r2SCAN gives W₆Si₃C₂N (P2, monoclinic) ((001) biaxial strain, ε = -0.5%) a V/N of 12.9 Å³ per atom. PET-OMat-S (machine-learned potential) gives MgCd₃Te₄ (P-43m, cubic) an E_f of -0.57 eV atom⁻¹. r2SCAN gives CdMgSeTe (Pmn2₁, orthorhombic) a V/N of 30.6 Å³ per atom. HSE06 predicts that Hf2CrNi (P4/mmm) (on the lattice of Hf2CrPt) (remark: doubtful) has an elastic stiffness constant C11 of 48.69 GPa, an elastic stiffness constant C12 of 19.48 GPa, an elastic stiffness constant C13 of 83.56 GPa, an elastic stiffness constant C33 of 144.9 GPa and an elastic stiffness constant C44 of 56.18 GPa. BEEF-vdW predicts that TaSn₂PtSe₈ (P3m1, trigonal) (remark: doubtful: it includes the strain energy of another functional's geometry) has an E_f of -0.39 eV atom⁻¹. PBEsol gives Nb₅Ga₂C₃ (R-3m, rhombohedral) (in the unit cell of V₅Ga₂C₃) a density of states within about 0.2 eV of the Fermi energy of 0.219 states/eV per atom. HSE06 gives Cs2BaSrTe2F2 (P4mm) (at 6 GPa) a unit-cell edge length a of 4.674 angstrom, a cell length c of 10.32 angstrom, a mass density of 5.773 g/cm^3, a mean nearest-neighbour distance of 2.967 angstrom, a minimum first-shell coordination distance d_min of Ba of 2.622 angstrom and a first-shell Ba bond distance (max.) of 2.622 angstrom. r2SCAN predicts that Ru₅Rh (C2/m, monoclinic) ((001) biaxial strain, ε = -1.2%) has a first-shell Rh bond distance (max.) of 2.733 angstrom and an out-of-plane strain ε⊥ for the (001) orientation of 0.903 %. MS0 gives NiRu7 (Fm-3m) a density of states within about 0.2 eV of the Fermi energy of 0.769 states/eV per atom. HISS predicts that DyTlSe₂ (R-3m, rhombohedral) (remark: doubtful: the run may have ended in a false, metastable or unconverged electronic or spin state) has a largest atomic spin magnetic moment of 4.816 μ_B. r2SCAN predicts that VWCN (P3m1, trigonal) (uniaxial strain ε = -1.6% along [1-100]) has a density of states within about 0.2 eV of the Fermi energy of 0.537 states/eV per atom, a strain energy of 3.369 meV per atom and a σ_uniaxial (tensile > 0) of -7.013 GPa. PET-OMat-S (machine-learned potential) predicts that CoPd₂ (I4/mmm, tetragonal) has an E_f of -0.01 eV atom⁻¹. PBEsol predicts that Zr₄HfAlN₆ (C2/m, monoclinic) ((001) biaxial strain, ε = -0.5%) has a density of states within about 0.4 eV of the Fermi energy of 0.279 states/eV per atom, a strain energy of 0.795 meV per atom and an average of the two in-plane principal stresses (tension taken as positive) of -1.936 GPa. PET-OMat-S (machine-learned potential) predicts that V₂Ti₃Si₄ (P2₁/c, monoclinic) ((001) biaxial strain, ε = +0.75%) has a strain energy of 1.643 meV per atom and an average of the two in-plane principal stresses (tension taken as positive) of 2.405 GPa. PBEsol predicts that Al8N2AsP3Sb2 (C2) has a V/N of 19.1 Å³ per atom. rSCAN predicts that Ga5P3As2 (C2) (-1% biaxial strain in the (010) plane) has a hole eff. mass (directional harmonic avg.) of 0.204 m0. PBEsol gives CaTiMnP₂ (I-4m2, tetragonal) a V/N of 16.1 Å³ per atom. vdW-DF2 predicts that HfWSi2C4 (P3m1) (P3m1 order with 30% unlike pairs) (remark: doubtful: it includes the strain energy of another functional's geometry) has an E_f of 0.02 eV atom⁻¹. DD-r2SCANH predicts that C7H6N4O (P-1) has a calculated VBM–CBM gap of 4.52 eV. r2SCAN gives HfSi₄C₅ (R3m, rhombohedral) (remark: doubtful) a hole eff. mass (directional harmonic avg.) of 0.709 m0. EAM (force field) predicts that TiFe₂Al (P4/mmm, tetragonal) (remark: without LO-TO splitting) has a highest Γ-point phonon frequency of 264 cm^-1. LDA (VWN) gives 3R-MoSe2 (R3m) (-2% uniaxial strain along [0001]) a me* of 0.56 m0. When MoSe2 (1H monolayer, P63/mmc) is measured, the electron mass is 0.8 m_e (monolayer, temperature dependence of Shubnikov-de Haas oscillation amplitude). r2SCAN gives WRu6Ti5 (Cmmm) (on the lattice of WRu6Al5) a density of states within about 0.4 eV of the Fermi energy of 0.552 states/eV per atom, a polycrystalline shear modulus in the Voigt-Reuss-Hill approximation of 140.8 GPa, a Hill-averaged Young's modulus of 368.6 GPa, a Poisson's ratio (Hill) of 0.309, a polycrystalline longitudinal sound velocity of 6.958 km/s and a vt (polycrystal) of 3.657 km/s. HISS gives U₃O₈ (Cmmm, orthorhombic) a largest atomic spin magnetic moment of 0.846 μ_B.